Simulation summary

Within DFT (r2SCAN), a neutral F vacancy in Cs₂RbFeF₆ (Fm3̄m, cubic) (30-atom supercell) is found to have a mean radial displacement of the defect's first coordination shell (positive outward) of 0.089 Å and a displacement d_max of the most displaced host atom of 0.287 Å.
Sb on the Ge site in La₃GeS₂ (P3̄m1, trigonal) (substituted fraction x = 1/4) was studied in optPBE-vdW, where its substitution energy E_sub equals -0.70 eV.
Pt₂Cu (I4/mmm, tetragonal) was studied in DFT (r2SCAN), where its cell volume per atom equals 14.1 Å3/atom.
The (100) surface plane of SrAu₂ZnGa (I4̄m2, tetragonal) (thickness t = 8.6 Å) was studied in DFT (r2SCAN) (remark: doubtful), where its density of states N(E) averaged over approximately EF ± 0.2 eV equals 0.468 states/eV per atom.
Within DFT-PBEsol, Ba₄Sc₂TaSnO₁₂ (I4/mmm, tetragonal) is found to have a K0 of 147 GPa.
Within DFT-PBEsol, Ga₆As₅Sb (P3m1, trigonal) is found to have a calculated E_LUMO − E_HOMO of 0.000 eV.
Ti substituting for Mn in a sheet of MnAsSe4 (16.7% Ti) was studied in DFT-PBEsol, where its work function equals 5.33 eV.
Cd on the Na site (site 1 of 2) in KNa₂SbCl₆ (R3, rhombohedral) (substituted fraction x = 1/8) was studied in HISS, where its calculated max. energy gap near EF equals 3.924 eV, its calculated E_LUMO − E_HOMO equals 0.000 eV, its net magnetic moment of the simulation cell (spin only) equals 1 Bohr magnetons and its largest on-site spin moment equals 0.124 Bohr magnetons.
The (100) surface of Fe2CoNi3 (Cmmm) (6.9 Å film) was studied in DFT-PBEsol, where its density of states N(E) averaged over approximately EF ± 0.2 eV equals 0.940 states/eV per atom and its largest on-site spin moment equals 2.936 Bohr magnetons.
The (110) surface of MnPd2In (Fm-3m) (8.9 Å film) was studied in DFT-PBEsol, where its net magnetization equals 1.10 μ_B/atom.
Within DFT-PBEsol, Pb₄MgSe₅ (I4, tetragonal) is found to have an enthalpy of formation of -0.66 eV atom⁻¹.
Within AM05, Sn₄Ge₃C (P4̄3m, cubic) (remark: doubtful: it includes the strain energy of another functional's geometry) is found to have an E_mix (ref. SnC and SnGe, both F4̄3m) of 147.0 meV atom⁻¹.
ScTaO4 (I41/a) was studied in DFT (LDA), where its calculated band-gap energy equals 3.70 eV.
Within BEEF-vdW, TiV₂WSi₂ (Pm, monoclinic) is found to have a calculated band-gap energy of 0.00 eV.
Within hybrid DFT (HSE06), Al on the In site (4-fold site) in brownmillerite barium indate (substituted fraction x = 1/8) is found to have a calculated max. energy gap near EF of 2.414 eV and a calculated E_LUMO − E_HOMO of 2.414 eV. Experimentally, Ba2In2O5 (Ima2) has an optical gap of 2.94 eV (at an unstated temperature, by diffuse reflectance spectroscopy, on a polycrystal).
Hf2ZrPt3Al3 (Amm2) was studied in hybrid DFT (HSE06) (remark: doubtful: it includes the strain energy of another functional's geometry), where its enthalpy of formation equals -1.19 eV atom⁻¹.